Computed values

Cu₂Ni (111) surface (space group Fm3̄m), film 15.9 angstroms in thickness by MEAM (force field) => surface energy per unit area 0.9 J m-2
rhombohedral molybdenum(IV) sulfide by GFN1-xTB (tight binding) (remark: doubtful: it relaxed to a cell whose proportions differ from the given one's by over 8%) => incompressibility 53 GPa; vs experiment: bulk modulus = 49 GPa (3-layer polytype, powder, 300 K, synchrotron X-ray diffraction)
beta-lutetium disilicate (110) surface, film 10.6 angstroms in thickness by AM05 => theoretical E_g (direct) 4.269 eV; vs experiment: bulk Lu2Si2O7 (C2/m): optical gap = 7.15 eV (10 K, exciton peak in synchrotron VUV luminescence excitation)
zinc-blende GaP (space group F-43m), (110) surface, 3.8 Å film by PBE (remark: doubtful: it includes the strain energy of another functional's geometry) => surface energy per unit area 0.6 J m-2; vs experiment: surface energy = 0.94 J/m² ((110) face, fracture energy, fracture experiments)
YSc2AlN4 (space group R3m), (11-20) surface, 7.9 Å film by PBE (remark: doubtful: it includes the strain energy of another functional's geometry) => surface energy per unit area 2.2 J m-2
Al₆P₃Sb₂As (space group C2) by PBE+D3(BJ) (remark: doubtful: it includes the strain energy of another functional's geometry) => alloy formation enthalpy from the P4̄m2 parent compounds Al₂PSb and Al₂PAs 4.649 meV atom⁻¹
Pb3SnO4 (space group Pm), sheet, 1 layer by PBE+D3(BJ) => average nearest-neighbour interatomic distance 2.200 Å, thickness d from the bottommost to the topmost atom 2.775 Å, lattice constant a 4.681 Å, lattice parameter b 5.607 Å
AuPdSn2 (space group P-3m1), (11-20) surface, 8.4 Å film by LDA (remark: doubtful: it includes the strain energy of another functional's geometry) => surface energy per unit area 1.2 J m-2
silicon(IV) oxide (space group P1), silver dopant on a silicon site (Ag_Si) (site 4 of 4), site fraction 1/8 by PBE => lattice constant a 5.194 Å, lattice parameter b 7.002 Å, length of lattice vector c 7.003 Å, average distance from the dopant site to its 4 nearest neighbors 2.036 Å, relative change in volume per atom -2.254 %
Ga₃AlSc₂N₆ (space group C2/m) by LDA => ΔH_f -1.2 eV atom⁻¹
NiTi₇Si₈ (space group Cm), neutral titanium vacancy (V_Ti) (site 4 of 5), supercell size: 32 atoms, reference: pure elements by PET-OMAD-S (machine-learned potential) => E_form 3.0 eV
Cs2Se3 (space group Cmc21), (100) surface, 16.2 Å film by r²SCAN+rVV10 => ionization energy 4.6 eV